compound; symmetry; system; theory; result; experiment
Hf1 O8 Ti3; Pm, #6; -1% biaxial strain in the (001) plane; PBEsol; "lattice constant a 5.973 Å; lattice constant b 3.752 Å; lattice constant c 9.257 Å; density 3.603 g/cm³; mean distance to the nearest neighbour 1.851 Å; shortest distance from Hf to its first shell of neighbours 1.914 Å"; -
Pb3S2Se; I4/mmm; +0.8% biaxial strain in the (001) plane; PBE; "lattice constant a 4.335 Å; lattice constant c 18.19 Å; density 7.426 g/cm³; mean distance to the nearest neighbour 2.994 Å; shortest distance from Se to its first shell of neighbours 3.066 Å; longest distance from Se to its first shell of neighbours 3.095 Å"; -
Mo3 Se8 W1; Imm2, #44; -; PBE+D3(BJ); "lattice constant a 3.279 Å; lattice constant b 25.47 Å; lattice constant c 5.680 Å; density 7.724 g/cm³; mean distance to the nearest neighbour 2.529 Å; shortest distance from W to its first shell of neighbours 2.530 Å"; -
La8 Te1; P-62m, #189; +4.5% biaxial strain in the (11-20) plane; PBEsol; "lattice constant a 9.816 Å; lattice constant c 4.000 Å; density 6.442 g/cm³; mean distance to the nearest neighbour 3.383 Å; shortest distance from Te to its first shell of neighbours 3.220 Å; longest distance from Te to its first shell of neighbours 4.000 Å"; -
C1 Ge1 Si1 Sn1; Pmm2, #25; at 4 GPa; PBE; "lattice constant a 3.225 Å; lattice constant b 3.956 Å; lattice constant c 5.541 Å; density 5.435 g/cm³; mean distance to the nearest neighbour 2.106 Å; shortest distance from Ge to its first shell of neighbours 2.383 Å"; -
VW2; Fmmm; +0.8% biaxial strain in the (001) plane; PBEsol; "lattice constant a 3.124 Å; lattice constant b 4.464 Å; lattice constant c 12.89 Å; density 15.47 g/cm³; mean distance to the nearest neighbour 2.624 Å; shortest distance from W to its first shell of neighbours 2.624 Å"; -
Ni1 Pt2 Si4 Zr1; Pm, #6; -2.4% uniaxial strain along [001]; PBEsol; "lattice constant a 5.675 Å; lattice constant b 3.626 Å; lattice constant c 5.896 Å; density 8.929 g/cm³; mean distance to the nearest neighbour 2.416 Å; shortest distance from Zr to its first shell of neighbours 2.582 Å"; -
Cd3 Hg3 Se1 Te5; Cm, #8; +2% uniaxial strain along [100]; PBEsol; "lattice constant a 24.09 Å; lattice constant b 4.529 Å; lattice constant c 7.902 Å; density 6.807 g/cm³; mean distance to the nearest neighbour 2.765 Å; shortest distance from Cd to its first shell of neighbours 2.792 Å"; -
Ge3 Hf3 N8; Imm2, #44; -; PBE; "lattice constant a 6.002 Å; lattice constant b 6.273 Å; lattice constant c 9.093 Å; density 8.395 g/cm³; mean distance to the nearest neighbour 1.983 Å"; -
HfWO5; Pm; -; PBEsol; "lattice constant a 3.876 Å; lattice constant b 3.795 Å; lattice constant c 6.557 Å; density 7.711 g/cm³; mean distance to the nearest neighbour 1.895 Å"; -
O3 Sn1 Sr1; Pm-3m, #221; at 10 GPa; PBEsol; "lattice constant a 3.989 Å; density 6.654 g/cm³; mean distance to the nearest neighbour 2.160 Å; mean distance from the Sn site to its 6 nearest neighbours 1.994 Å"; O3 Sn1 Sr1 (perovskite, Pnma) at ambient pressure: density 6.434 g/cm³ (from unit-cell volume)
rock salt ScS; Fm-3m, #225; -; PBE; "lattice constant a 5.222 Å; density 3.593 g/cm³; mean distance to the nearest neighbour 2.611 Å"; a = 5.192 Å (Guinier powder X-ray diffraction), density 3.66 g/cm³ (NaCl type, 298 K)
Nb1 O5 Ta1; P2/m, #10; +2.25% biaxial strain in the (001) plane; PBE; "lattice constant a 5.885 Å; lattice constant b 3.682 Å; lattice constant c 11.97 Å; density 4.533 g/cm³; mean distance to the nearest neighbour 1.867 Å; shortest distance from O to its first shell of neighbours 1.808 Å"; -
O4 Ti1 Zr1; P2_1/m, #11; -; PBE; "lattice constant a 5.369 Å; lattice constant b 3.460 Å; lattice constant c 7.413 Å; density 5.027 g/cm³; mean distance to the nearest neighbour 1.977 Å; β of the conventional cell 103.0 °"; O4 Ti1 Zr1 (orthorhombic, Pbcn): density 5.15 g/cm³ (theoretical density from unit cell)
Se; Pm-3m, #221; started as Pm-3m; PBE+D3(BJ); "lattice constant a 2.791 Å; density 6.029 g/cm³; mean distance to the nearest neighbour 2.791 Å; shortest distance from Se to another atom 2.791 Å"; Se (phase not stated): density 4.79 g/cm³ (one of several solid forms)
LiSc2Pt; Fm-3m; -; r2SCAN; "lattice constant a 6.587 Å; density 6.785 g/cm³; mean distance to the nearest neighbour 2.852 Å"; -